Computed values

At the PBEsol level, rhombohedral Ba1 In2 O6 Pb1 (R-3) (remark: doubtful) shows an orientationally averaged effective hole mass (harmonic average) of 1.858 m₀.
At the HSE06 level, MnPd2Pb (Fm-3m) shows a lowest zone-centre optic mode frequency (negative when imaginary) of 86.24 cm^-1.
According to PET-OMAD-S (machine-learned potential), trigonal In3 Na3 S5 Se1 (P31m) (at 1.5 GPa) (remark: without LO-TO splitting) has a highest optical phonon frequency at Γ of 280 cm^-1.
At the r2SCAN level, monoclinic Hg1 In4 Se1 Te2 (P2/m) (at 2 GPa) shows a largest Se–ligand distance in the first coordination shell of 2.942 angstrom and a ΔV/V0 of -4.294 %.
At the BEEF-vdW level, trigonal Mo1 Se2 Ta1 Te2 (P3m1) (-1.6% biaxial strain in the (0001) plane) shows a calculated energy gap of 0.00 eV.
At the PBEsol level, rhombohedral Ba2 La4 O9 Sr1 (R3) shows a bulk modulus B of 97 GPa.
According to PET-OMAD-S+D3(BJ) (machine-learned potential), trigonal ordered Al0.5In0.5AgO2 (P-3m1) (remark: without LO-TO splitting) has a highest optical phonon frequency at Γ of 694 cm^-1.
According to PBEsol, monoclinic Ga2 O4 Sr1 (C2) has a mean atomic volume of 14.4 Å^3/atom. Experimentally, Ga2 O4 Sr1 (P21/c) has a volume of 14.42 Å³/atom (diffraction).
According to r²SCAN+D3(BJ)-ATM, monoclinic Al1 Ga1 S2 Se1 (Cm) (+1% biaxial strain in the (100) plane, other dimensions held) has a calculated energy gap of 2.35 eV.
At the PBEsol level, cubic Ni1 V1 (Pm-3m) (remark: doubtful: the cell is unstable against strain in DFT) shows an elastic modulus C11 of 153.4 GPa, an elastic modulus C12 of 227.8 GPa and an elastic modulus C44 of 80.13 GPa.
According to SOGGA, CoIn4 (Pm-3m) has an E_form of 0.08 eV/atom.
According to PET-OMat-S (machine-learned potential), tetragonal Ag2 Cu1 Mo2 (I4mm) has an E_form of 0.39 eV/atom.
At the PBEsol level, cubic Al2 B1 Cu6 (Fm-3m) shows a lowest zone-centre optic mode frequency (negative when imaginary) of 103.9 cm^-1.
At the PBEsol level, beta-Ga2Se3 (+3% biaxial strain in the (010) plane) shows a calculated smallest valence-to-conduction band gap at the same k-point of 0.980 eV. Experiment gives unstrained Ga2Se3 (β, Cc) a band gap of 1.98 eV (300 K, electrical).
According to HSE06, rhombohedral Be1 Pb3 S3 Se1 (R3m) has a calculated energy gap of 0.00 eV.
At the PBEsol level, cubic Ni1 Pt3 Si8 (Pm-3m) shows a N(E) within ~0.4 eV of EF of 0.338 states/eV per atom.
According to PET-OMat-S (machine-learned potential), tetragonal ordered Ta0.5Nb0.5W3 (P4/mmm) has an E_form of -0.07 eV/atom.
According to r²SCAN+SOC, FeIr2Rh2 (Cm) (remark: not the ground state) has a total magnetic moment per atom of 0.76 μ_B/atom.
At the HSE06+D3 level, alpha-MgCl2 (+1.8% shear strain between [1-100] and [11-20]) shows a calculated smallest valence-to-conduction band gap at the same k-point of 7.048 eV, an elastic strain energy of 0.620 meV atom⁻¹ and a shear stress τ of 0.479 GPa. In the lab, unstrained MgCl2 (R-3m) shows a band gap of 7.5 eV (estimated from Cl K X-ray emission and absorption spectra).
According to r2SCAN, CsNa2LaCl6 (R3) has a crystal density of 2.865 g cm⁻³, a mean nearest-neighbour distance of 2.839 angstrom, a unit-cell parameter a of 7.340 angstrom, a c-axis lattice parameter of 19.77 angstrom and a La-site bond length averaged over the 6 nearest neighbours of 2.812 angstrom.
According to optB86b-vdW, cubic Au1 Pd6 Pt1 (Fm-3m) has a mean atomic volume of 15.2 Å^3/atom.
According to r2SCAN, rhombohedral Mg2 Pb2 S5 Sn1 (R3m) (+1.2% uniaxial strain along [0001]) has a lowest zone-centre optic mode frequency (negative when imaginary) of 33.34 cm^-1.
According to optB86b-vdW, tetragonal Ge1 Ru2 Si1 Y1 (I4mm) (+3% biaxial strain in the (001) plane, other dimensions held) (remark: doubtful: the average over energy may be far from the value at the Fermi level itself, and can even change the other way) has a N(E) within ~0.2 eV of EF of 0.487 states/eV per atom.
According to PBEsol+DMFT, trigonal C4 Hf1 Mo1 Si2 (P3m1) (+2% biaxial strain in the (0001) plane) has a calculated energy gap of 0.00 eV.